When sodium hydrogen selenide (P21/m) is calculated with PET-MAD-S 1.6 (machine-learned potential) (remark: without LO-TO splitting), the highest phonon wavenumber at q = 0 (without LO–TO splitting) is 2341 1/cm.

We ran r²SCAN on BiSr2I (P4/mmm) (at the lattice parameters of Ca2BiI) and found that its K0 is 49 GPa.

When wolframite-type manganese molybdate (biaxial ε∥ = -2.25%, (001) plane) is calculated with PBEsol+DMFT, the maximum dynamically screened moment of a d shell in the paramagnetic state is 4.716 μB and the largest instantaneous d-shell magnetic moment is 4.748 μB.

We ran evGW@r2SCAN on Cu2BaSe2 (Pnma) (+3% biaxial strain in (001), no Poisson relaxation) and found that its calculated min. direct gap is 1.202 eV and its median ħω of optical transitions is 4.630 eV. Experiment gives Cu2BaSe2 (Pnma) an optical gap of 1.8 eV (roughly, at room temperature, by optical transmission and diffuse reflectance, on a polycrystal).

When Li6PO5I (F-43m) (biaxial ε∥ = +1%, (001) plane) is calculated with HSE, the theoretical density is 3.091 g/cm³, the average nearest-neighbor distance is 1.874 Å, the smallest first-neighbour distance of iodine is 2.980 Å, the distance from iodine to the furthest atom in its first coordination sphere is 3.003 Å and the out-of-plane strain ε⊥ for the (001) orientation is -0.614 %.

When Bi2LaLi2Na (P-3m1) is calculated with GGA-PBEsol, the polycrystalline shear modulus in the Voigt-Reuss-Hill approximation is 29.50 GPa, the Hill-averaged Young's modulus is 70.17 GPa, the C11 is 82.86 GPa, the C12 is 15.76 GPa and the C13 is 19.95 GPa.

When Al4N2AsSb (P-4m2) (at the lattice parameters of Ga4N2AsSb) is calculated with r²SCAN, the k at 589 nm is 0.537, the 193 nm refractive index is 1.902 and the k at 193 nm is 2.093.

When Cs2BaTe2 (Ibam) (on the lattice of Cs2PbTe2) is calculated with AM05, the calculated min. direct gap is 2.488 eV.

When Sn2Pd2AgNi (P3m1) is calculated with GGA-PBEsol, the calculated E_gap is 0.00 eV.

We ran r²SCAN on BaS (P63mc) and found that its V/N is 38.8 Å³ per atom. Measurements on BaS (Fm-3m) find a volume of 32.58 Å³/atom (diffraction).

We ran r²SCAN on Hg2CdS2Se (R3m) (-2.25% biaxial strain in (0001), no Poisson relaxation) and found that its E_strained − E_unstrained is 11.78 meV/atom and its mean in-plane normal stress in the tension-positive convention is -3.101 GPa.

When MgGa2Te4 (P-42m) is calculated with LDA, the strong-absorption onset (α = 10 μm⁻¹) is 1.778 eV, the reflectivity at 589 nm is 32.59 %, the 589 nm refractive index is 3.484, the k at 589 nm is 0.753, the 193 nm refractive index is 1.277 and the k at 193 nm is 2.300.

When Fe2Pt2PdMn2Ni (C2/m) is calculated with LDA (remark: doubtful: it includes the strain energy of another functional's geometry), the ΔHf is 0.11 eV/atom.

We ran r²SCAN on Ti3In5 (Cmmm) and found that its K0 is 93 GPa.

We ran GGA-PBEsol on NiPt4Fe4 (I4/mmm) and found that its theoretical density is 14.92 g/cm³, its average nearest-neighbor distance is 2.610 Å, its lattice parameter a is 8.058 Å, its unit-cell parameter c is 3.643 Å and its mean bond length between the Fe site and its 12 nearest neighbours is 2.643 Å.

We ran HSE on Ga2AgCuW4 (Pm) (biaxial ε∥ = -1.5%, (001) plane) and found that its near-Fermi-level density of states (DOS, window half-width ≈ 0.2 eV) is 0.364 states/eV per atom, its E_strained − E_unstrained is 8.017 meV/atom and its mean in-plane normal stress in the tension-positive convention is -5.270 GPa.